First-principles data

monoclinic C2BiO3 (space group C2/m, monoclinic), -2.4% biaxial strain in the (100) plane, other dimensions held
functional: G0W0+BSE
binding energy of the lowest direct exciton: 1.469 eV
refractive index at 589 nm with excitons: 2.206

Sn4SiGe3Se12 (space group P1)
functional: r²SCAN+rVV10
hole mass (harmonic mean over directions): 0.820 m_e
highest zone-centre vibration of the computed cell: 440.4 cm⁻¹
energy of mixing from SnGeSe3 and SnSiSe3 in the P21/c structure: 0.527 meV/atom

chalcopyrite MgGeP2
functional: HSE06
computed band gap: 2.13 eV
measured: MgGeP2 (sphalerite, F-43m): band gap 2.0 eV

Na2TiTeO6 (space group Fm-3m)
functional: MACE-MPA-0 (machine-learned potential)
longitudinal speed of sound in a polycrystal: 8.005 km/s
transverse speed of sound in a polycrystal: 4.724 km/s
elastic Debye temperature: 684.7 K

hexagonal BaAg2Sn3 intermetallic (space group P6/mmm, hexagonal)
functional: r²SCAN
computed band gap: 0.00 eV

rhombohedral sodium bismuth oxide Na7BiO6 (space group R3, rhombohedral)
functional: GW (G₀W₀@r²SCAN)
computed smallest direct gap: 3.341 eV

orthorhombic TiNbRu3Ga intermetallic (space group Amm2, orthorhombic), +1.5% uniaxial strain along [001]
functional: HSEsol
density of states within about 0.2 eV of the Fermi level: 0.109 states/eV per atom
energy relative to the unstrained cell: 3.302 meV/atom
uniaxial stress, positive in tension: 4.961 GPa

rhombohedral francium potassium chloride FrKCl2 (space group R-3m, rhombohedral)
functional: PET-MAD-S 1.6+D3(BJ) (machine-learned potential)
bulk modulus: 15 GPa

orthorhombic aluminum titanium tin oxide Al4TiSnO10 (space group Amm2, orthorhombic)
functional: MACE-MPA-0 (machine-learned potential)
shear modulus (Hill average): 84.19 GPa
Young's modulus (Hill average): 217.7 GPa
Poisson's ratio (Hill average): 0.293
longitudinal speed of sound in a polycrystal: 8.337 km/s
transverse speed of sound in a polycrystal: 4.512 km/s
elastic Debye temperature: 676.0 K

tetragonal Pt5Ag4 intermetallic (space group I4/mmm, tetragonal)
functional: HISS
computed band gap: 0.00 eV

Ti3MoC3N (space group R3m)
functional: r²SCAN
formation energy: -1.05 eV per atom

rhombohedral rhodium scandium aluminum sulfide RhScAl2S6 (space group R-3, rhombohedral)
functional: PBEsol
static dielectric constant: 19.5

trigonal niobium tungsten carbide Nb5WC3 (space group P3m1, trigonal)
functional: r²SCAN+SOC
formation energy: -0.53 eV per atom

trigonal BeZnSeTe (space group P3m1, trigonal), at 1.5 GPa
functional: HSE06
computed smallest direct gap: 2.376 eV

reidite-type HfSiO4
functional: PBEsol
static dielectric constant: 14.9
measured: HfSiO4 (I41/amd): static permittivity 9.71 (powder, LCR meter at 1 MHz)

NbMnRuIr (space group F-43m), +0.5% biaxial strain in the (111) plane
functional: PET-OMat-S (machine-learned potential)
lowest optical phonon at the zone centre (negative if imaginary): 156.9 cm⁻¹

monoclinic Nb2Ta intermetallic (space group C2/m, monoclinic), +1.5% uniaxial strain along [100]
functional: PBEsol
remark: doubtful: it relaxed to a cell whose proportions differ from the given one's by over 8%; without LO-TO splitting
highest zone-center phonon frequency: 195 cm⁻¹

orthorhombic WRuIrRh intermetallic (space group Pmmm, orthorhombic)
functional: PBEsol
Poisson's ratio (Hill average): 0.242
longitudinal speed of sound in a polycrystal: 6.116 km/s
transverse speed of sound in a polycrystal: 3.569 km/s
elastic Debye temperature: 488.9 K

tetragonal barium arsenide Ba2As (space group I4/mmm, tetragonal)
functional: LDA
density of states within about 0.2 eV of the Fermi level: 0.577 states/eV per atom

trigonal ordered Hf0.5Ti1.5Ga (space group P-3m1, trigonal)
functional: MACE-MPA-0 (machine-learned potential)
lowest optical phonon at the zone centre (negative if imaginary): 86.26 cm⁻¹

cubic calcium tin telluride CaSn3Te4 (space group Pm-3m, cubic)
functional: PET-OMAD-S (machine-learned potential)
transverse speed of sound in a polycrystal: 1.898 km/s
elastic Debye temperature: 199.7 K

hexagonal BaAu3Ag2 intermetallic (space group P6/mmm, hexagonal)
functional: MACE-MPA-0 (machine-learned potential)
remark: without LO-TO splitting
highest zone-center phonon frequency: 156 cm⁻¹

orthorhombic BAlAs2 (space group Pmm2, orthorhombic), +3% biaxial strain in the (001) plane
functional: LDA
energy relative to the unstrained cell: 16.15 meV/atom
mean in-plane stress, positive in tension: 4.734 GPa

monoclinic ordered Sc0.5Al0.5N (space group C2/m, monoclinic)
functional: B3PW91
computed band gap: 2.25 eV